## orthorhombic Ag2MgI4 in Cmmm, #65
DFT-PBEsol results
bulk modulus: 31 GPa

## monoclinic Cs2BaZn2Te4 in C2/m, #12
BEEF-vdW results
bulk modulus: 15 GPa

## cubic LiBC4N4 in P-43m, #215
DFT-PBEsol results
bulk modulus: 29 GPa

## CdPb4Se3Te2 in Cm
DFT-PBEsol results
bulk modulus: 52 GPa

## TaPt6Ga in P4/mmm
DFT-r2SCAN results
bulk modulus: 254 GPa

## cubic Li2MoS4 in Fd-3m, #227
DFT-PBEsol results
bulk modulus: 36 GPa

## InGaAlP3 in P3m1
GFN1-xTB (tight binding) results
bulk modulus: 71 GPa

## NbCrMo4 in Cmmm
DFT-PBEsol results
bulk modulus: 257 GPa

## monoclinic Nb6Si2BC in C2/m, #12
PET-OMat-S (machine-learned potential) results
bulk modulus: 206 GPa

## monoclinic InTaO4
DFT-PBEsol results
bulk modulus: 181 GPa
experiment: bulk modulus 179 GPa (wolframite)

## triclinic Zr6RuC in P-1, #2
DFT-PBEsol results
bulk modulus: 119 GPa

## tetragonal LaVSe4 in I4_1/a, #88
optPBE-vdW results
bulk modulus: 51 GPa

## B20 MnSi
MACE-MPA-0 (machine-learned potential) results
bulk modulus: 168 GPa
experiment: bulk modulus 164 GPa

## monoclinic BaSrPb2Se4 in P2/m, #10
DFT-PBEsol results
bulk modulus: 48 GPa

## ZrRuCoGa in F-43m
DFT-r2SCAN results
bulk modulus: 197 GPa

## B2 RhFe in Pm-3m, #221
DFT (LDA) results
bulk modulus: 205 GPa

## Sc4TiMnCu6 in P-3m1
PET-OMat-S (machine-learned potential) results
bulk modulus: 93 GPa

## tetragonal TiCo5Ge4 in P4/mmm, #123
PET-OMat-S (machine-learned potential) results
bulk modulus: 147 GPa

## rhombohedral Ni2CuIn4 in R-3m, #166, cell parameters taken from Ni2CuSn4
DFT-PBEsol results
bulk modulus: 92 GPa

## tetragonal SrAgAs in I4_1md, #109
DFT-r2SCAN results
bulk modulus: 56 GPa

## orthorhombic AlMo5 in Cmmm, #65
DFT-HSE06 results
bulk modulus: 245 GPa

## monoclinic NbVB6 in Cm, #8
MACE-MPA-0 (machine-learned potential) results
bulk modulus: 272 GPa

## tetragonal Rb5AuO2Se in P4/mmm, #123
DFT-r2SCAN results
bulk modulus: 24 GPa

## Co4Pd in I4/mmm
PET-OMat-S (machine-learned potential) results
bulk modulus: 161 GPa